Computed values

We ran PET-OMat-S (machine-learned potential) on YAlB [Cmcm] and found that its cell volume per atom is 17.6 A^3/atom. When orthorhombic BaMg2As2 [Fddd, no. 70] is calculated with r²SCAN, the cell volume per atom is 27.4 A^3/atom. We ran PBEsol on HfTaSi2O7 [C2] and found that its cell volume per atom is 11.7 A^3/atom. We ran r²SCAN on hexagonal trititanium aluminide [P6_3/mmc, no. 194] and found that its cell volume per atom is 16.6 A^3/atom. Experiment gives it a volume of 16.72 Å³/atom (300 K, diffraction).